Crystal; Space group; Case; Theory; Remark; Result; expt.
CrSbS3(001); Pnma; 6.3 Å film; hybrid DFT (HSE06); -; theoretical energy gap 2.1 eV; bulk CrSbS3 (Pnma): band gap 0.9 eV (resistivity against temperature)
Zr2S3; P-31c; neutral xenon at an interstitial site, 40-atom cell, S-rich; SevenNet-0 (machine-learned potential); -; formation enthalpy 5.3 eV; -
KAu3Sn3(001); Pmmn; 9.3 Å film; DFT (LDA); -; specific surface energy 0.8 J/m2; -
Mg7PTe8; P1; middle pair; DFT (PBEsol); doubtful: a label or description may not fit the structure that was computed; E_int of the pair (< 0 for attraction) -0.937 eV; -
Cu2Al5; R-3m; gallium at the aluminum position (next to 12 Al), 1 in 35; r²SCAN+rVV10; -; D(E) averaged from about 0.4 eV below to about 0.4 eV above EF 0.326 states/eV per atom; -
In3Ga2P5; C2; neutral In vacancy (site 2 of 2), 30-atom cell; DFT (r2SCAN); -; "avg. 1NN radial relaxation around the defect (+ outward, − inward) -0.080 Å; largest displacement of a host atom 0.203 Å"; -
ZnHg2SSe2; Cmc21; -; DFT (LDA); doubtful: it includes the strain energy of another functional's geometry; formation energy from the elements -0.4 eV atom⁻¹; -
FePd2Pt2; Cm; -; PBEsol+DMFT; -; "max. long-lived d moment (PM state) 2.911 Bohr magnetons; largest instantaneous d-shell magnetic moment 3.043 Bohr magnetons"; -